Computed values

LaGaO₃ (Pm3̄m, No. 221) was studied in vdW-DF-cx, where its volume per atom equals 11.8 A^3/atom. Measurements on LaGaO3 (Pnma) find a volume of 11.78 Å³/atom (diffraction). Within rev-vdW-DF2, GaBS₂ (P6̄m2, No. 187) is found to have a lowest zone-center optical phonon frequency (negative if imaginary) of 25.85 1/cm. Within PBEsol, Mo₆Cu₇ (R3̄m, No. 166) is found to have a volume per atom of 13.0 A^3/atom. A sheet of GaSe was studied in PBE (remark: without LO-TO splitting), where its highest-frequency Γ mode without LO–TO splitting equals 294 1/cm. Within revPBE, SiGe (P6₃/mmc, No. 194) is found to have a formation energy per atom of 0.37 eV/atom. Within PBEsol, Ga₂AlP₃ (P3m1, No. 156) (remark: without LO-TO splitting) is found to have a highest-frequency Γ mode without LO–TO splitting of 462 1/cm. Within LDA, beta-NiMn ((001) plane strained biaxially by +2%, remaining dimensions unchanged) is found to have a magnetization M of 2.19 μB per atom. Ga₄As₃P (Cm, No. 8) (-3% equibiaxial strain in (001)) was studied in HSE06@PBE, where its computed energy band gap equals 1.44 eV. In experiments on Ga4As3P (alloy, F-43m), the band gap is 1.72 eV (film, photoluminescence). Within PBE, TiWO5 (Pmn21) (+1% uniaxial strain along [010]) is found to have a first-shell O bond distance (max.) of 2.008 angstrom and a mean strain normal to the load axis of -0.167 %. SiGe₅N₈ (I4̄, No. 82) was studied in HSE06@PBE, where its computed energy band gap equals 3.41 eV. Within PBEsol, HfMoCN (P6̄, No. 174) (at p = 8 GPa) is found to have a volume per atom of 11.3 A^3/atom. Within PW91, spinel CoRh₂O₄ (at p = 6 GPa) is found to have a magnetization M of 0.43 μB per atom.